DFT results

compound & space group & functional & result & observed \\
\hline
Ag2Ga4Al3 & C2/m & DFT-r2SCAN & colour CIELAB (L*) 90; colour CIELAB (a*) 0.00; colour CIELAB (b*) 0.00; colour CIELAB (C*) 0.00 & - \\
InGaMo2O8 & P-3m1 & r2SCAN+U & electrons per atom (filled shells, In 5s) 1.9; band centre from the valence band top (filled shells, In 5s) -0.79 eV; electrons per atom (filled shells, In 5p) 0.4; band centre from the valence band top (filled shells, In 5p) -3.38 eV; electrons per atom (filled shells, Ga 4s) 0.4; band centre from the valence band top (filled shells, Ga 4s) -7.34 eV & - \\
AlBr3 & C2/m & r2SCAN+rVV10 & hole density of states mass 1.5 m_e; effective density of valence states at 300 K 4.6e+19 per cm³; distance to the next valence band 0.27 eV & - \\
Y6Si2PTe3 & C2/m & r2SCAN+rVV10 & volume 26.7 Å³ per atom & - \\
CaLaZn10 & Pmmm & DFT-r2SCAN & absorption of a small sphere in water (400 to 700 nm) 13 μm²/μm³; absorption of a small sphere in water (700 to 1350 nm) 4.9 μm²/μm³ & - \\
tavorite-type Fe(SO4)(OH) & C2/c & r2SCAN+U & electrons per atom (filled shells, Fe 3d) 5.6; band centre from the valence band top (filled shells, Fe 3d) -5.66 eV; electrons per atom (filled shells, H 1s) 0.3; band centre from the valence band top (filled shells, H 1s) -5.43 eV; electrons per atom (filled shells, S 3p) 1.2; band centre from the valence band top (filled shells, S 3p) -6.39 eV & - \\
LaGaO3 & Imma & DFT-r2SCAN & quadrupole coupling size (Ga) 2.32 MHz; highest NQR line (Ga) 1.16 MHz & LaGaO3 (Pnma): quadrupole coupling = 2 MHz (for Ga, for ⁶⁹Ga, by solid-state NMR, on a powder) \\
BaScReO6 & P312 & DFT-HSE06 & calculated band gap 3.61 eV & - \\